First-principles data

Crystal	Space group	Case	expt.	Functional	Calculated E_gap [eV]
NaLiFe2F6	Amm2	-1% uniaxial strain along [001]	-	DFT-LDA	0.00
CsSb	F-43m	-	CsSb (P212121): band gap 0.8 eV	DFT-LDA	0.00
cubic Pd	Fm-3m	under 5 GPa	Pd (Fm-3m) at ambient pressure: band gap 0 eV (a metal, no gap)	r2SCAN meta-GGA	0.00
Sc3AlN4	Pm-3m	-	-	GW (G0W0@PBE)	1.33
GeSi3C4	P3m1	-1.5% biaxial strain in the (0001) plane, other dimensions held	-	GGA-PBEsol	1.80
Li3VO4	Pmn21	at 12 GPa	Li3VO4 (Pmn21) at ambient pressure: optical gap 3.87 eV (single crystal, UV-visible transmission edge)	HSE06 hybrid DFT	4.51
orthorhombic SiGeN2F2	Cmmm	under 6 GPa	-	GW (G0W0@PBE)	3.15
tetragonal Bi2Sr2CdCu2O8	I4/mmm	-	-	r2SCAN+rVV10	0.00